Calculated properties

At the DFT-PBE level, cubic intermetallic V3Pt (space group Pm-3n, cubic) (cell parameters taken from V3Co) shows a density of states within about 0.2 eV of the Fermi energy of 1.240 states/eV per atom.

At the HSE06@PBE level, monoclinic aluminum gallium phosphide Al2GaP3 (space group Cc, monoclinic) (biaxially strained by +3% in the (001) plane, cell otherwise fixed) shows a calculated electronic band gap of 2.24 eV.

According to MS2, hexagonal tungsten sulfide WS2 (space group P63/mmc, hexagonal) has an electron band mass of 0.51 mₑ.

At the HSE06@PBE level, InAlP2 (space group P-4m2) (+2.4% uniaxial strain along [001], other dimensions held) shows a calculated electronic band gap of 2.22 eV. In experiments on Al0.5In0.5P (alloy, F-43m), the smallest direct gap is 2.69 eV (film, 5 K).

At the HSE06+SOC level, fluorite CdF2 (space group Fm-3m) shows a calculated Eg^dir of 5.572 eV. In the lab, it shows a smallest direct gap of 8.7 eV.

According to DFT-PBE, orthorhombic barium calcium zirconium oxide BaCaZr2O6 (space group Cmmm, orthorhombic) has a density ρ of 5.260 g/cm3, an average distance from each atom to its closest neighbor of 2.217 Å, a unit-cell parameter a of 8.208 Å, a lattice parameter b of 8.336 Å, a unit cell dimension c of 4.207 Å and a shortest interatomic distance involving Zr of 2.088 Å.

At the DFT-PBE level, rhombohedral rubidium lanthanum sulfide RbLaS2 (space group R-3m, rhombohedral) (uniaxially strained by -1.6% along [0001]) shows an electron band mass of 0.65 mₑ.

According to SCAN, TiVS4 (space group P-3m1) (-2.4% biaxial strain in the (0001) plane) has a density of states within about 0.2 eV of the Fermi energy of 0.268 states/eV per atom, a spin polarization near EF of 6.85 % and a maximum site-projected spin moment of 0.975 μB.

At the DFT (r2SCAN) level, cubic zirconium ruthenium carbide ZrRu3C (space group Pm-3m, cubic) (under 2 GPa pressure) shows a calculated electronic band gap of 0.00 eV.

According to PBE0, KAlHf2O6 (space group P4/mmm) has a calculated electronic band gap of 1.94 eV.

At the rev-vdW-DF2 level, orthorhombic tungsten zirconium telluride WZr3Te8 (space group Imm2, orthorhombic) shows a density of states within about 0.4 eV of the Fermi energy of 0.643 states/eV per atom.

At the DFT (LDA) level, trigonal GaInAsBi (space group P3m1, trigonal) shows a formation energy per atom of -0.06 eV/atom.

According to Tersoff (force field), R8 Ge (+0.8% isotropic strain within the (0001) plane) has a mean atomic volume of 22.3 Å³/atom. Measurements on unstrained Ge (Fd-3m) find a volume of 22.64 Å³/atom (298 K, diffraction).

According to DFT-PBEsol, rhombohedral PbSi7C8 (space group R3m, rhombohedral) (+1% isotropic strain within the (0001) plane) has a mean atomic volume of 11.4 Å³/atom.

At the DFT-PBEsol level, tetragonal strontium hafnium manganese oxide Sr2HfMnO6 (space group P4/mmm, tetragonal) (under 15 GPa pressure) (remark: not the ground state) shows a mean atomic volume of 11.5 Å³/atom.

According to MACE-MPA-0 (machine-learned potential), orthorhombic hafnium zirconium selenide HfZr2Se6 (space group Immm, orthorhombic) has a lowest zone-center optical phonon frequency (negative if imaginary) of 55.54 cm⁻¹.

At the DFT-PBE level, W3MoO12 (space group Pmm2) (+1.5% biaxial strain in the (001) plane) shows a d_max from W to its first coordination shell of 1.935 Å and a perpendicular strain ε⊥ along the (001) normal of -1.428 %.

According to DFT-PBEsol, orthorhombic palladium niobium selenide Pd3Nb2Se8 (space group Pbam, orthorhombic) has an electron band mass of 0.48 mₑ.

According to SevenNet-l3i5 (machine-learned potential), Ni2CuSn (space group Fm-3m) has an elastic stiffness coefficient c11 of 147.6 GPa, an elastic stiffness coefficient c12 of 161.3 GPa and an elastic stiffness coefficient c44 of 69.83 GPa.

At the DFT-PBE level, cubic intermetallic Pt3Fe (space group Pm-3m, cubic) (cell parameters taken from Ni3Fe) shows a density of states within about 0.2 eV of the Fermi energy of 1.084 states/eV per atom, a mean carrier speed at the Fermi energy of 3.736 10⁵ m/s, a spin polarization near EF of -30.88 %, a shear modulus (VRH average) of 269.4 GPa, a VRH-averaged elastic modulus E of 727.1 GPa and an elastic stiffness coefficient c11 of 1026 GPa.

According to DFT-PBE, tetragonal barium strontium hafnium oxide BaSrHf2O6 (space group P4/mmm, tetragonal) has a calculated electronic band gap of 3.76 eV.

According to DFT-PBEsol, orthorhombic potassium gold arsenide K2AuAs (space group Cmcm, orthorhombic) (+2% isotropic strain within the (001) plane) has a lowest zone-center optical phonon frequency (negative if imaginary) of 42.78 cm⁻¹.

According to DFT-PBEsol, orthorhombic intermetallic PtCdIn8 (space group C222, orthorhombic) has a density of states within about 0.2 eV of the Fermi energy of 0.441 states/eV per atom.

At the DFT-PBE level, tetragonal RbBF4 (space group P4/mbm, tetragonal) shows a formation energy per atom of -2.39 eV/atom. Experimentally, RbBF4 (Pnma) has a formation enthalpy of -1880 kJ/mol (298.15 K, National Bureau of Standards critical evaluation of thermochemical measurements).

According to DFT-PBEsol, Mn2FeNi (space group P4/mmm) (-1.5% biaxial strain in the (100) plane) has a mean atomic volume of 11.1 Å³/atom.

At the GW (G₀W₀@PBE) level, hexagonal tungsten molybdenum telluride WMoTe4 (space group P-6m2, hexagonal) (biaxially strained by +3% in the (0001) plane, cell otherwise fixed) shows a calculated electronic band gap of 0.84 eV.

At the SevenNet-0+D3(BJ) (machine-learned potential) level, hexagonal La3AgGeS7 (space group P63, hexagonal) (-1% isotropic strain within the (0001) plane) shows a mean atomic volume of 22.2 Å³/atom.

At the HSEsol level, an atomically thin sheet of InGaSTe2 (cell parameters taken from InSbSTe2) (remark: doubtful: this k-mesh is coarse for a metal) shows an E_vac − EF of 5.67 eV.

According to RPBE, rhombohedral Sn2Si3Ge5 (space group R3m, rhombohedral) ([1-100] axis strained by -4.5%, remaining dimensions unchanged) has a density of states within about 0.2 eV of the Fermi energy of 0.074 states/eV per atom.

According to DFT (LDA), diamond (C) has a hole effective mass mh* harmonically averaged over directions of 0.348 mₑ. Measurements on it find a hole mass of 1.1 m_e (diamond, 300 K).

According to DFT-PBEsol, orthorhombic titanium zirconium niobium silicide TiZr2NbSi4 (space group Pmmm, orthorhombic) has a mean atomic volume of 16.1 Å³/atom.

At the PET-OMAD-S (machine-learned potential) level, orthorhombic GeSiO4 (space group C2221, orthorhombic) ([010]–[100] shear strain: +3.6%) shows a strain energy Es of 1.413 meV/atom and a τ of 0.892 GPa.